MgTiIrIn in F-43m was studied in DFT (LDA), where its calculated minimum direct energy gap equals 1.115 eV. Within DFT (r2SCAN), SrCaZr2O6 in Imm2 (fixed SrCaTi2O6 cell) is found to have a calculated minimum direct energy gap of 4.571 eV. AlBiSe in P2_1/m (ε_[010] = -2.4%, uniaxial) was studied in v2-sregTM, where its calculated minimum direct energy gap equals 0.631 eV. Within HISS, Mg2Zn3S2Se3 in R3m is found to have a calculated minimum direct energy gap of 3.245 eV. Within EV93, Sr2ZnBiAs in Cmc21 is found to have a calculated minimum direct energy gap of 0.597 eV. foordite tin niobate ((001)-plane biaxial strain: -4.5%) was studied in DFT (PBEsol), where its calculated minimum direct energy gap equals 1.586 eV. MgAgInSe3 in Cm was studied in hybrid DFT (HSE06), where its calculated minimum direct energy gap equals 1.226 eV. Measurements on Cu3SbS4 (famatinite, I-42m) find a band gap of 0.74 eV (298 K). Cu3SbS4 in P-43m was studied in hybrid DFT (HSE06) (remark: doubtful), where its calculated minimum direct energy gap equals 0.632 eV. Within hybrid DFT (HSE06), Ba2TlTaO6 in Fm-3m is found to have a calculated minimum direct energy gap of 4.306 eV. Y2Sc3AgSe8 in R3m was studied in BEEF-vdW, where its calculated minimum direct energy gap equals 1.541 eV. Experiment gives WO2Cl2 (Cc) a band gap of 2.8 eV (UV-vis diffuse reflectance). Within SCAN+rVV10, tungsten dichloride dioxide in Cmcm is found to have a calculated minimum direct energy gap of 2.728 eV. Within mTASK, Al2PSb in R3m (at 2 GPa) is found to have a calculated minimum direct energy gap of 2.127 eV. Within hybrid DFT (HSE06), CdSc2Se4 in P-42m is found to have a calculated minimum direct energy gap of 2.895 eV. Experimentally, unstrained SiO2 (P42/mnm) has an optical gap of 8.75 eV (single crystal, 290 K, optical absorption threshold). Within DFT (PBEsol), beta-cristobalite silica in I-42d (ε_[110] = +2%, uniaxial) is found to have a calculated minimum direct energy gap of 5.717 eV. LaLu3O6 in R3 was studied in vdW-DF-C09, where its calculated minimum direct energy gap equals 3.983 eV. Within ωB97X, CsKMg2P2 in P4mm is found to have a calculated minimum direct energy gap of 6.377 eV. RbLiMgO2 in C2/m was studied in hybrid DFT (HSE06), where its calculated minimum direct energy gap equals 4.987 eV. Within SG4, MgZrIrTl in F-43m (fixed MgZrIrAl cell) is found to have a calculated minimum direct energy gap of 1.351 eV. Within DSH+SOC, Pb3MgSe2Te2 in R3m (+2% (10-10) biaxial strain, out-of-plane dimension fixed) is found to have a calculated minimum direct energy gap of 0.746 eV. Within hybrid DFT (HSE06), MgCdZn2O4 in Amm2 is found to have a calculated minimum direct energy gap of 2.288 eV. Sc2GaAl2N5 in R3m was studied in hybrid DFT (HSE06), where its calculated minimum direct energy gap equals 2.788 eV, its hole eff. mass (directional harmonic avg.) equals 0.713 m_0, its Hill shear modulus equals 161.8 GPa, its VRH-averaged elastic modulus E equals 397.2 GPa, its second-order elastic constant C11 equals 496.1 GPa and its second-order elastic constant C12 equals 138.4 GPa. Experimentally, unstrained CrSi2 (P6222) has a smallest direct gap of 0.67 eV (optical absorption). Within DFT (r2SCAN), hexagonal chromium disilicide ((0001)-plane biaxial strain: -1%) is found to have a calculated minimum direct energy gap of 0.847 eV. Within HSEsol+SOC, Ba2AsTaO6 in Fm-3m is found to have a calculated minimum direct energy gap of 3.195 eV. Na3Ba2CaP2As in Amm2 was studied in HISS, where its calculated minimum direct energy gap equals 2.140 eV. Within optPBE-vdW, TiTeSe2S2 in P-1 (remark: doubtful: the gap is so narrow that the bands may be crossed or inverted) is found to have a calculated minimum direct energy gap of 0.164 eV. Within DFT (r2SCAN), CaHfN2 in I-42d is found to have a calculated minimum direct energy gap of 3.107 eV. In the lab, GaAl2N3 (alloy, P63mc) shows a band gap of 4.87 eV (film, optical transmittance and reflectance). GaAl2N3 in P-3m1 (at 4 GPa) was studied in DSH, where its calculated minimum direct energy gap equals 6.323 eV. Within GW (G₀W₀@r2SCAN), Zn2GeSiN4 in I-4 is found to have a calculated minimum direct energy gap of 4.211 eV. Within WC, CdMg4S4Se in I-4m2 is found to have a calculated minimum direct energy gap of 2.417 eV. Within DFT (r2SCAN), Ga5B3As8 in R3m is found to have a calculated minimum direct energy gap of 0.377 eV. Within hybrid DFT (HSE06), RbNaZnO2 in I4mm is found to have a calculated minimum direct energy gap of 3.099 eV. CsY2TlSe4 in P-6m2 (+0.5% uniaxial strain along [0001]) was studied in hybrid DFT (HSE06), where its calculated minimum direct energy gap equals 3.040 eV.